Calculated properties

* trigonal BaCoAsO6 (space group P312): HSE06 largest single-site spin moment (m_max) 1.655 Bohr magnetons
* rhombohedral Na2NiO2 (space group R-3m): HISS (remark: doubtful: it relaxed to a cell whose proportions differ from the given one's by over 8%) largest single-site spin moment (m_max) 1.764 Bohr magnetons
* tetragonal vanadyl molybdate (space group P4/n): HSE06+D3(BJ) largest single-site spin moment (m_max) 0.750 Bohr magnetons [experiment: ordered moment 0.41 μB (for V, 2 K, neutron powder diffraction)]
* orthorhombic CuSiSO2 (space group Pmc2_1), under an applied pressure of 1 GPa: rMS-RPBEl (remark: doubtful: the k-mesh, or the interpolation on it, may be too coarse) largest single-site spin moment (m_max) 0.261 Bohr magnetons
* trigonal Li3GdAs2 (space group P-3m1): r2SCAN+SOC largest single-site spin moment (m_max) 6.785 Bohr magnetons, magnitude of the largest atomic orbital magnetic moment 0.001 Bohr magnetons
* monoclinic Mn2HgSeTe2 (space group Cm): HSE06 (remark: not the ground state) largest single-site spin moment (m_max) 4.621 Bohr magnetons
* rhombohedral manganese metasilicate (space group R-3): r2SCAN+rVV10 largest single-site spin moment (m_max) 4.486 Bohr magnetons
* tetragonal Sr2MnSnO6 (space group I4/m), +2.4% biaxial (001) strain at constant perpendicular cell length: AK13 largest single-site spin moment (m_max) 2.959 Bohr magnetons
* monoclinic K2GaCoO4 (space group Pm), using the K2AuCoO4 cell parameters: LC-ωPBE largest single-site spin moment (m_max) 1.835 Bohr magnetons
* wolframite nickel tungstate, under biaxial strain of +0.75% in the (010) plane: LDA+U (remark: not the ground state) largest single-site spin moment (m_max) 1.776 Bohr magnetons [experiment: unstrained NiWO4 (P2/c): ordered moment 2.25 μB (single crystal, for Ni, single-crystal neutron diffraction)]
* CsRb2MnO4 (space group I-4): r2SCAN+rVV10 largest single-site spin moment (m_max) 1.563 Bohr magnetons
* monoclinic Mn3BiI3 (space group Pm), using the Zn3BiI3 cell parameters: HSE06 largest single-site spin moment (m_max) 4.685 Bohr magnetons
* cubic Fr2MoCuI6 (space group Fm-3m): PBEsol+SOC (remark: not the ground state) largest single-site spin moment (m_max) 2.415 Bohr magnetons, magnitude of the largest atomic orbital magnetic moment 0.003 Bohr magnetons
* trigonal VInSbF6 (space group P3), under biaxial strain of -1% in the (0001) plane: LDA largest single-site spin moment (m_max) 2.966 Bohr magnetons
* rhombohedral VGaF6 (space group R-3), under biaxial strain of +1.5% in the (0001) plane: MS2 largest single-site spin moment (m_max) 1.817 Bohr magnetons
* rhombohedral rubidium hexafluoroiridate(V) (space group R-3m): WC largest single-site spin moment (m_max) 1.243 Bohr magnetons
* rhombohedral Ba2LaRuO6 (space group R-3), under biaxial strain of -0.75% in the (0001) plane: r2SCAN+rVV10 (remark: not the ground state) largest single-site spin moment (m_max) 2.086 Bohr magnetons [experiment: unstrained Ba2LaRuO6 (P-1): ordered moment 1.96 μB (powder, for Ru, neutron diffraction)]
* rhombohedral bismuth ferrite (space group R3c): SCAN+rVV10 largest single-site spin moment (m_max) 3.957 Bohr magnetons [experiment: ordered moment 3.75 μB (R3c, for Fe)]
* MgVO3 (space group Cmcm), +1.6% biaxial strain in the (100) plane: HISS largest single-site spin moment (m_max) 0.788 Bohr magnetons, E_strain 6.340 meV/atom, half-trace of the in-plane stress tensor (compression negative) 4.535 GPa
* ilmenite NiTiO3 (space group R-3), -0.5% uniaxial strain along [0001]: r2SCAN (remark: not the ground state) largest single-site spin moment (m_max) 1.655 Bohr magnetons, E_strain 0.181 meV/atom, σ (uniaxial, tension positive) -1.148 GPa [experiment: unstrained NiTiO3 (trigonal, R-3): ordered moment 2.2 μB (for Ni, 4.2 K)]
* Sr3FeNb2O9 (space group P-3m1): HSE06 largest single-site spin moment (m_max) 3.704 Bohr magnetons
* trigonal BaFeSO6 (space group P312): PBE0 largest single-site spin moment (m_max) 1.923 Bohr magnetons
* CoGa2Se4 (space group I-42m), -0.75% biaxial strain in the (001) plane: HISS largest single-site spin moment (m_max) 2.639 Bohr magnetons, E_strain 0.806 meV/atom, half-trace of the in-plane stress tensor (compression negative) -0.723 GPa
* monoclinic Sr3Mg2CoO6 (space group C2): SCAN+rVV10 largest single-site spin moment (m_max) 2.551 Bohr magnetons